Computed values

Cs2MoOF5 (I4mm), -3.6% biaxial strain in the (001) plane by PET-OMat-S+D3(BJ) (machine-learned potential) (remark: without LO-TO splitting) -> highest zone-center phonon frequency 844 cm⁻¹
CoPt5 (P-62m, No. 189) by DFT-PBEsol -> elastic constant C13 207.9 GPa, elastic constant C33 383.2 GPa, elastic constant C44 48.55 GPa, largest spin moment on one atom 2.130 μB, Poisson's ratio (Hill average) 0.374, longitudinal speed of sound in a polycrystal 4.317 km/s
TaRh3 (R-3m, No. 166) by r²SCAN+SOC -> computed band gap 0.00 eV
TiRu3B (Pm-3m, No. 221) by DFT-PBEsol (remark: without LO-TO splitting) -> highest zone-center phonon frequency 697 cm⁻¹
SnCd3SSe3 (R3m, No. 160) by LAK -> computed band gap 0.00 eV
Cu4Zn2SiGeS8 (Pm, No. 6), on the lattice of Cu4Cd2SiGeS8 by DFT-PBEsol -> lowest optical phonon at the zone centre (negative if imaginary) 65.37 cm⁻¹
RuPdAlGa (Pmmm, No. 47) by DFT-PBEsol (remark: without LO-TO splitting) -> highest zone-center phonon frequency 306 cm⁻¹
Ti6InSn (P-6m2, No. 187) by DFT-HSE06 (remark: without LO-TO splitting) -> highest zone-center phonon frequency 285 cm⁻¹
LuAl (Pm-3m, No. 221) by DFT (LDA) -> volume 20.2 Å³ per atom
Fr5HBr4 (I4/m, No. 87) by DFT-PBEsol -> mean electronic relative permittivity 2.883, long-wavelength refractive index (mean over directions) 1.698, birefringence (extraordinary less ordinary index) -0.005
Ag2AlGaS3Te (P1, No. 1) by DFT-r2SCAN (remark: doubtful) -> hole mass (harmonic mean over directions) 0.477 m_e
NaMg2AlS4 (I-42m), +2.4% biaxial strain in the (100) plane by r²SCAN+D3(BJ) -> static dielectric constant 6.3
GaS (R-3m, No. 166), -3% uniaxial strain along [11-20], other dimensions held by HSE06+D3(BJ) -> computed smallest direct gap 2.975 eV [experimental value: GaS (3-layer polytype, R-3m): band gap 2.55 eV (film, room-temperature photoluminescence)]
PbRuTeO6 (P312), +2% biaxial strain in the (0001) plane, other dimensions held by DFT-HSE06 -> lowest optical phonon at the zone centre (negative if imaginary) 54.59 cm⁻¹
Pb5HgSe4Te2 (P-6m2) by SevenNet-0 (machine-learned potential) -> lowest optical phonon at the zone centre (negative if imaginary) 11.81 cm⁻¹
CaLa2ZrO6 (R3, No. 146) by HSE06+BSE (remark: doubtful) -> binding energy of the lowest direct exciton 0.908 eV, energy of the lowest bright exciton 5.255 eV, refractive index at 589 nm with excitons 2.119
BaY2Se3 (P-3m1, No. 164) by MACE-MPA-0 (machine-learned potential) -> elastic constant C44 49.08 GPa, Poisson's ratio (Hill average) 0.274, longitudinal speed of sound in a polycrystal 4.314 km/s, transverse speed of sound in a polycrystal 2.407 km/s, elastic Debye temperature 263.3 K
LiTiPtTl (F-43m, No. 216) by DFT-PBEsol (remark: doubtful: two programs disagree under PBEsol) -> mean electron effective mass 3.35 electron masses
SnSiO4 (P2/c) by LAK (remark: doubtful: it includes the strain energy of another functional's geometry) -> formation energy -2.36 eV per atom
SnPbGe2CSi3 (Pm, No. 6) by SOGGA -> volume 21.3 Å³ per atom
V2Al3Zn3 (C222, No. 21) by DFT-PBEsol -> density of states within about 0.4 eV of the Fermi level 0.771 states/eV per atom, spin polarisation near the Fermi level -2.50 %, shear modulus (Hill average) 65.64 GPa, Young's modulus (Hill average) 166.5 GPa, highest zone-centre vibration of the computed cell 376.9 cm⁻¹, largest spin moment on one atom 0.566 μB
GaAl2N3 (P4/nmm) by DFT-PBEsol -> computed band gap 2.30 eV [experimental value: GaAl2N3 (alloy, P63mc): band gap 4.87 eV (film, optical transmittance and reflectance)]
MoRhAl (Imm2), on the lattice of MoRhCu by WC -> density of states within about 0.2 eV of the Fermi level 0.611 states/eV per atom, mean Fermi velocity 4.153 10⁵ m/s
Hf2WN (Immm) by DFT-r2SCAN -> density of states within about 0.2 eV of the Fermi level 0.548 states/eV per atom, mean Fermi velocity 3.313 10⁵ m/s
ScInC (R-3m) by DFT-PBEsol -> elastic constant C44 10.37 GPa, Poisson's ratio (Hill average) 0.387, longitudinal speed of sound in a polycrystal 4.372 km/s, transverse speed of sound in a polycrystal 1.875 km/s, elastic Debye temperature 247.8 K
TaMoPt4 (Pmmm, No. 47) by r²SCAN+SOC -> volume 15.4 Å³ per atom
MoCu2Ni (P4/mmm, No. 123), on the lattice of MoRu2Ni by MACE-MPA-0 (machine-learned potential) (remark: without LO-TO splitting) -> highest zone-center phonon frequency 215 cm⁻¹
Sc6Co3In2Ga (Cmmm) by PET-OMat-S (machine-learned potential) -> formation energy -0.44 eV per atom
Rb2CaZnF6 (Fm-3m), on the lattice of Rb2CaCdF6 by r²SCAN+D3(BJ) -> static dielectric constant 11.1
Sc4InAl (P-6m2, No. 187) by rev-vdW-DF2 -> density of states within about 0.2 eV of the Fermi level 1.405 states/eV per atom
TaMo5 (Cmmm) by EAM (force field) (remark: without LO-TO splitting) -> highest zone-center phonon frequency 273 cm⁻¹
Ag2HgSiSeTe3 (Cm, No. 8) by DFT-PBEsol -> mean distance from Ag to its 4 nearest neighbours 2.698 Å